DFT results

Calculations on In3Ga2P4As in R3m with PW91 (remark: doubtful: it includes the strain energy of another functional's geometry) yield a formation enthalpy of -0.27 eV/atom.

Calculations on the (100) surface of Al4BSb5 in Imm2 (6.3 Å film) with DFT (PBEsol) yield an average distance from each atom to its closest neighbor of 2.504 angstrom, a slab thickness d between the centres of the outermost atoms of 4.995 angstrom and a minimum interatomic distance of 2.248 angstrom.

With SevenNet-0+D3(BJ) (machine-learned potential), we obtain for a neutral sulfur vacancy (V_S) in demicheleite-(Cl) (BiSCl) (supercell size: 24 atoms, reference: pure elements) a defect formation enthalpy ΔH_f of 1.70 eV.

With DFT (PBEsol), we obtain for MnCoP(010) surface in Pnma, no. 62 (6.8-Å-thick slab) a net spin moment of 0.97 μ_B/atom.

With DFT (PBEsol), we obtain for the (001) surface plane of galena (PbS) (14.8-Å-thick slab) a specific surface energy of 0.27 J/m^2.

With DFT (PBE), we obtain for the (110) surface plane of potarite (PdHg) (8.5-Å-thick slab) an E_vac − E_F of 4.42 eV.

Calculations on a two-dimensional crystal of 4H-PbI₂ in P6₃mc, no. 186 (number of layers: 1) with PBE0@PBE yield a calculated bandgap of 3.97 eV. Experimentally, PbI2 (P63mc) has an optical gap of 2.58 eV (nanostructure, 3 layers, 3 nm, 4 K, exciton photoluminescence peak wavelength).

Calculations on In substituting for Sn (8-fold site) in Ba5Sn3 in Fmmm (1 in 12) with DFT (r2SCAN) (remark: doubtful: it includes the strain energy of another functional's geometry) yield an energy of substitution of 1.01 eV.

With DFT (PBE), we obtain for PdAl₂(111) surface in Fm3̄m, no. 225 (10.3-Å-thick slab) (remark: doubtful) a DOS within ~0.2 eV of E_F of 0.479 states/eV per atom.

Calculations on the (101) surface of Zn2GeS4 in I-42m (9.3 Å film) with HSE06@PBE yield a calculated bandgap of 3.78 eV.

With DFT (PBE), we obtain for Al3InP2Sb2 in Cm a H_V (empirical estimate) of 4.981 GPa, a polycrystalline longitudinal sound velocity of 5.108 km s⁻¹, a v_t (polycrystal) of 2.901 km s⁻¹ and a Debye temperature Θ_D from the average sound velocity of 321.9 K.

With DFT (r2SCAN), we obtain for antifluorite Li₂Se(110) surface (12.8-Å-thick slab) an E_vac − E_CBM of 1.79 eV.

Calculations on a film with its surfaces parallel to the (111) planes of CeAl₃ (~10 Å thick) with DFT (LDA) yield an E_vac − E_F of 3.59 eV.

Calculations on Fe4Co in I4/mmm with r2SCAN+rVV10 yield a DOS within ~0.2 eV of E_F of 0.429 states/eV per atom, a spin polarization near the Fermi level of -43.93 % and a largest on-site spin moment of 2.831 μB.

Calculations on GeSi2N4 in P21/m with PBE0@PBE yield a calculated bandgap of 5.96 eV.

With DFT (PBEsol), we obtain for EuB₆ in Pm3̄m, no. 221 a largest on-site spin moment of 6.633 μB.

Calculations on a (001) film of PtCu4 (about 13 Å thick ({110} on the underlying cubic axes)) with WC yield a DOS within ~0.2 eV of E_F of 0.369 states/eV per atom.

Calculations on WZ AlAs(112̄0) surface (8.1-Å-thick slab) with MS2 yield an ionisation energy of 5.80 eV. In the lab, AlAs (F-43m) shows an ionisation energy of 6 eV.

With SCAN, we obtain for Hf₂PbSi₃N₈ in C2, no. 5 (remark: doubtful: it includes the strain energy of another functional's geometry) a Pb₃Si₃N₈–Hf₃Si₃N₈ mixing energy (C2 endmembers as reference) of 32.33 meV atom⁻¹.

With PET-OMat-S (machine-learned potential), we obtain for K₂Ge₂CS in P3m1, no. 156 a cell volume per atom of 21.4 Å^3/atom.

Calculations on a two-dimensional crystal of MnCrAl₂O₄Cl₄ in Fmm2, no. 42 (number of layers: 1) with r2SCAN+rVV10 (remark: doubtful) yield an E_vac − E_CBM of 6.03 eV.

With PET-MAD-S 1.6+D3(BJ) (machine-learned potential), we obtain for Al5PAs3Sb in R3m a bulk modulus of 68 GPa.

With DFT (PBE), we obtain for TaW₂Si₆(001) surface in Fmmm, no. 69 (20.7-Å-thick slab) an average distance from each atom to its closest neighbor of 2.602 angstrom, a slab thickness d between the centres of the outermost atoms of 18.56 angstrom and a minimum interatomic distance of 2.518 angstrom.

Calculations on SrSnS₃ in Pnma, no. 62 with DFT (PBE) (remark: doubtful: it includes the strain energy of another functional's geometry) yield a formation enthalpy of -1.08 eV/atom.